Computed values

DFT (r2SCAN) predicts that SnPb2MgS4 (space group P2/m) (uniaxial strain ∥ [100]: +2.4%) has an atomic volume of 24.1 Å³ per atom.
hybrid DFT (HSE06) gives Mo8W (space group I4/mmm) (biaxially strained by +1.2% in the (100) plane) an atomic volume of 15.7 Å³ per atom.
MS2 predicts that SnGeSi6 (space group Pmm2) has an atomic volume of 22.0 Å³ per atom.
DFT (PBEsol) predicts that ScGaCu2Te4 (space group I-4) has an atomic volume of 28.1 Å³ per atom.
rVV10 gives PGaO2S (space group P4mm) an atomic volume of 14.3 Å³ per atom.
SevenNet-l3i5 (machine-learned potential) predicts that VNb3CN3 (space group P3m1) has an atomic volume of 10.7 Å³ per atom.
DFT-LDA predicts that SrCr2C2 (space group I4/mmm) (+1% biaxial strain in the (001) plane) has an atomic volume of 13.6 Å³ per atom.
optB88-vdW predicts that TiIn2Cl6 (space group C2/m) has an atomic volume of 27.0 Å³ per atom.
SG4 predicts that rock-salt PbTe (space group Fm-3m) (+2.4% uniaxial strain along [111]) has an atomic volume of 33.4 Å³ per atom. In the lab, unstrained PbTe (Fm-3m) shows a volume of 33.60 Å³/atom (diffraction).
SOGGA gives CsFr3Br4I4 (space group Amm2) an atomic volume of 47.3 Å³ per atom.
DFT (PBEsol) predicts that AlIn3NAs3 (space group Cm) has an atomic volume of 23.0 Å³ per atom.
DFT (PBEsol) gives NiRh5 (space group P4/mmm) (uniaxial strain ∥ [001]: -2%) an atomic volume of 12.9 Å³ per atom.
DFT (r2SCAN) predicts that AsVO4 (space group I4_1/amd) has an atomic volume of 11.9 Å³ per atom.
DFT (r2SCAN) gives MgBaO2 (space group P4/nmm) an atomic volume of 15.1 Å³ per atom.
optPBE-vdW predicts that lithium tetraselenophosphate (Li3PSe4) (space group I-42m) has an atomic volume of 23.5 Å³ per atom.
MS-B86bl gives WTi2C2Si (space group P-6m2) an atomic volume of 11.9 Å³ per atom.
HSE12 gives Al3NiCoRu (space group P4mm) an atomic volume of 12.0 Å³ per atom.
DFT-LDA predicts that AlPd2Ta (space group P4/mmm) (biaxially strained by -1% in the (001) plane) has an atomic volume of 14.4 Å³ per atom.
DFT-LDA gives Al2GaAs3 (space group Immm) an atomic volume of 18.0 Å³ per atom.
DFT (r2SCAN) gives Ta4ZrNbW2Co4 (space group Amm2) (+0.75% biaxial strain in the (001) plane) an atomic volume of 15.3 Å³ per atom.
B3LYP gives CoKO2 (space group P4/nmm) (remark: not the ground state) an atomic volume of 14.9 Å³ per atom. Experiment gives it a volume of 14.36 Å³/atom (diffraction).
MACE-MPA-0 (machine-learned potential) predicts that Cu3RhTi4 (space group P4mm) has an atomic volume of 14.6 Å³ per atom.
PET-OMAD-S (machine-learned potential) gives PdCaSiN (space group P4/nmm) an atomic volume of 15.5 Å³ per atom.
DFT (r2SCAN) predicts that In2PdLa (space group Cmcm) has an atomic volume of 23.8 Å³ per atom. Measurements on it find a volume of 23.24 Å³/atom (diffraction).
PET-OMat-S (machine-learned potential) predicts that LaLuZrGa2 (space group I-4m2) has an atomic volume of 25.0 Å³ per atom.
mBEEF gives 2H-CuScO2 (at p = 5 GPa) an atomic volume of 12.6 Å³ per atom. In experiments on CuScO2 (P63/mmc) at ambient pressure, the volume is 12.78 Å³/atom (200 K, diffraction).
DFT (r2SCAN) predicts that AlWO4 (space group Cmmm) (uniaxial strain ∥ [001]: -3%) has an atomic volume of 9.8 Å³ per atom. As measured, unstrained AlWO4 (C2/m) has a volume of 9.78 Å³/atom (diffraction).
optB88-vdW predicts that Ba2Te3S (space group P1) has an atomic volume of 38.9 Å³ per atom.
hybrid DFT (HSE06) gives Nb3TaPN3 (space group Cm) an atomic volume of 11.9 Å³ per atom.
hybrid DFT (HSE06) gives Sn3SSe2 (space group C2/c) an atomic volume of 26.1 Å³ per atom.
LAK predicts that α-Sn (space group Fd-3m) (-1% biaxial strain in the (110) plane) has an atomic volume of 37.5 Å³ per atom. Measurements on unstrained Sn (Fd-3m) find a volume of 34.19 Å³/atom (diffraction).
hybrid DFT (HSE06) predicts that GaNaAs (space group C2/m) (biaxially strained by -2% in the (001) plane) has an atomic volume of 22.9 Å³ per atom.